Calculated properties

CaNiGa₄ [Cmcm, No. 63] | DFT-r2SCAN | ρ: 6.10 g/cm³ | E_hull (compound itself excluded from the hull): 42 meV/atom | cohesive energy (E_coh): 3.46 eV per atom | density of states at the Fermi energy: 0.31 per eV per atom
Sr₂₃YbZr₄O₃₂ [Cmmm, No. 65] | DFT-r2SCAN | ΔH_f: -3.2 eV per atom
orthorhombic Gd₂TiO₅ | r²SCAN+rVV10 (remark: the magnetic order is undecided) | maximum local magnetic moment: 6.87 μ_B | magnetization: 0.00 T | magnetic energy difference ΔE = E_other − E_FM (lowest-energy other order): -3 meV per magnetic atom
GdHfGe [P4/nmm, No. 129] | DFT-r2SCAN | magnetic moment: 0.2 μB per atom
TiMn₂Al₅ [I4/mmm, No. 139], temperature: 1600 | PET-OMat, by classical dynamics at 300 K | linear expansion coefficient α at 300 K from uMLIP molecular dynamics: 13.2 ×10⁻⁶ K⁻¹
La₅Pb₂As [Pbam, No. 55] | r²SCAN+rVV10 | volume per atom: 33 A^3/atom
CuAlTe2 [I-42d] | DFT-HSE06 | calculated E_g: 2.2 eV; vs experimental value: band gap 2.06 eV
Co₄Pt [I4/m, No. 87], (101) surface plane | r²SCAN+rVV10 | vacuum work function: 4.4 eV
PrPdIn [P-62m, No. 189] | DFT-r2SCAN (remark: 4f moments left out) | magnetic moment: 0.0 μB per atom
La₂SnO₂S₃ [Pnma, No. 62] | the study of doping limits (r²SCAN+rVV10, against HSE06's band edges) | n-type doping limit below the CBM: 0.239 eV | p-type pinning energy relative to the VBM: 0.78 eV
Hf₅Zn₃ [P4/mmm, No. 123] | DFT-r2SCAN | magnetic moment: 0.0 μB per atom
Sr₄RhPt [C2/c, No. 15] | DFT-r2SCAN | B_0: 31 GPa
AlSiCN [Pmc2₁, No. 26] | r²SCAN+rVV10 | ΔH_f: -0.9 eV per atom
Sr₃TeO₆ [R-3, No. 148] | DFT-r2SCAN | ρ: 5.39 g/cm³ | E_hull (compound itself excluded from the hull): 20 meV/atom | cohesive energy (E_coh): 5.01 eV per atom
LiCa₇V₈O₁₆ [C2/m, No. 12], (22-1) surface plane | DFT-r2SCAN | surface energy per unit area: 1.5 J m-2
K₂Ag₂GeS₄ [Fddd, No. 70] | DFT-r2SCAN | shear modulus μ: 11 GPa | modulus of elasticity: 30 GPa
DyNi₂Si₂ [I4/mmm, No. 139] | DFT-r2SCAN | volume per atom: 15 A^3/atom
PdSe [R-3m, No. 166], (0001) surface plane | the study of adsorption in BEEF-vdW (on RPBE's structures) | Bayesian error estimate σ for the adsorption energy of oxygen (BEEF-vdW): 0.10 eV | BEEF-vdW uncertainty in the adsorption energy of OOH: 0.33 eV | Bayesian error estimate (BEEF-vdW) for the difference in oxygen and OOH adsorption energies: 0.25 eV
D022 TaGa₃, (112) surface plane | RPBE (remark: on (112), nearest to Ta) | RPBE activation energy for H₂ dissociation from the gas phase: 0.03 eV
NaLa₂Rh₃PdGe₃ [P-4m2, No. 115] | DFT-r2SCAN | magnetic moment: 0.0 μB per atom
YSc₂N₃ [P-3m1, No. 164] | r²SCAN+rVV10 | shear modulus μ: 150 GPa | modulus of elasticity: 360 GPa
K6OTe2 [Fm-3m] | a learned potential, on slabs that it relaxed and DFT didn't | weighted surface energy ⟨γ⟩ from the Wulff construction (slabs optimised with an ML potential, not with DFT): 0.20 J m-2 | Wulff area fraction of the main facet family from slabs relaxed with a machine-learning potential but not with DFT: 97 % | Wulff shape flatness (MLIP-relaxed slabs, no DFT relaxation): 1 | Wulff shape elongation (MLIP-relaxed slabs, no DFT relaxation): 1 | Wulff particle sphericity Ψ (surface slabs relaxed by a machine-learning force field, not DFT): 0.858
VAl [Cmmm], (111) surface | DFT-r2SCAN | surface energy per unit area: 1.6 J m-2
HgZn₇(O₂)₈ [R-3, No. 148] | r²SCANh | calculated SOC-corrected band gap: 3.22 eV | ρ: 6.32 g/cm³ | E_hull (compound itself excluded from the hull): 266 meV/atom